DFT results

* CdKCl2Br (P4/mmm, no. 123): HSE06 calculated density 3.336 g/cm^3, mean nearest-neighbor separation 2.855 Å, lattice parameter a 5.211 Å, c lattice constant 5.541 Å, mean distance between the potassium site and the 12 closest atoms 3.764 Å
* Ga2Ti4S (C2/m, no. 12), on the lattice of Zr4Ga2S: r2SCAN density of states N(E) averaged over approximately EF ± 0.2 eV 0.950 states/eV per atom
* CuCoAs (F-43m, no. 216): LDA density of states N(E) averaged over approximately EF ± 0.2 eV 0.838 states/eV per atom, Fermi-surface average of vF 4.443 10⁵ m/s
* Ba2MnS3 (Pnma), on the lattice of Ba2ZnS3: r2SCAN harmonic mean of the directional hole effective masses 0.803 m₀, largest local magnetic moment (spin contribution) 4.077 μ_B [experiment: unstrained Ba2MnS3 (orthorhombic Pnma): ordered moment = 3.38 μB (single crystal, for Mn, 4 K, single-crystal neutron diffraction)]
* Ba2IrAu (R3m), +1.2% biaxial strain in the (0001) plane: SevenNet-l3i5 (machine-learned potential) volume per atom 39.0 A^3/atom
* Sn5CdTe6 (C2/m, no. 12): HSE06 computed band gap 0.00 eV
* WMo3Ni4Se16 (C2, no. 5): PBEsol density of states N(E) averaged over approximately EF ± 0.4 eV 0.633 states/eV per atom
* FeLa2Te (R-3m, no. 166): PBEsol computed band gap 0.00 eV
* Y6As2Sb3Bi (C2/m, no. 12): PET-OMAD-S (machine-learned potential) G_Hill 38.13 GPa, Hill Young's modulus EH 95.70 GPa, Voigt-Reuss-Hill Poisson ratio ν_VRH 0.255, aggregate compressional wave velocity VP 4.255 km s⁻¹, polycrystalline transverse sound velocity 2.441 km s⁻¹, θD from the mean sound velocity 268.4 K
* Sn2PbCdS4 (Cmmm): vdW-DF-cx (remark: without LO-TO splitting) ω_max(Γ) 244 cm⁻¹
* Ge3Nb3N4O6 (Amm2, no. 38), on the lattice of Zr3Nb3N4O6: r2SCAN density of states N(E) averaged over approximately EF ± 0.4 eV 0.378 states/eV per atom
* CdAgTlS2 (P2/c, no. 13): OFR2 electron effective mass 0.42 m₀
* Al2MgGeO6 (R3, no. 146): PBEsol K0 213 GPa
* CH7Ga3O (P-1, no. 2): rVV10 b 6.820 Å, c lattice constant 8.622 Å, calculated density 2.331 g/cm^3, mean nearest-neighbor separation 1.506 Å, minimum first-shell coordination distance d_min of H 1.553 Å, maximum first-shell H–neighbour separation r_max 1.758 Å
* Au4Ti (I4/m, no. 87), +2% biaxial strain in the (001) plane: HSEsol volume per atom 16.5 A^3/atom
* HfZrTiNi4As3P (Pm), +2% biaxial strain in the (001) plane: rev-vdW-DF2 (remark: doubtful: the average over energy may be far from the value at the Fermi level itself, and can even change the other way) density of states N(E) averaged over approximately EF ± 0.4 eV 0.433 states/eV per atom
* Ge3Se4 (Pbam): PBEsol volume per atom 22.2 A^3/atom
* Pt2CuPbO6 (Cmmm, no. 65), on the lattice of PbPdPt2O6: mTASK (remark: doubtful: the average over energy may be far from the value at the Fermi level itself, and can even change the other way) density of states N(E) averaged over approximately EF ± 0.2 eV 0.577 states/eV per atom
* C10H6Tl2F4N4 (C2/m, no. 12), at 1 GPa: PBEsol+D3(BJ) electron effective mass 1.99 m₀
* VHfS3Se (Pm, no. 6): HSE06 (remark: doubtful: it includes the strain energy of another functional's geometry) E_form -1.29 eV atom⁻¹
* GeSi7 (P-4m2, no. 115): GFN1-xTB (tight binding) lowest optical-branch frequency at the BZ center (negative for an imaginary mode) 88.95 cm⁻¹
* C4O2Se4 (P21/c, no. 14): LDA (remark: doubtful) electron effective mass 1.82 m₀
* Co6RuNi (Pmm2): r2SCAN E_form 0.06 eV atom⁻¹
* InGaB2As4 (P1): r2SCAN (remark: doubtful: the result may have an error that comes from the set-up or the analysis) average distance from the As site to its first coordination shell 2.272 Å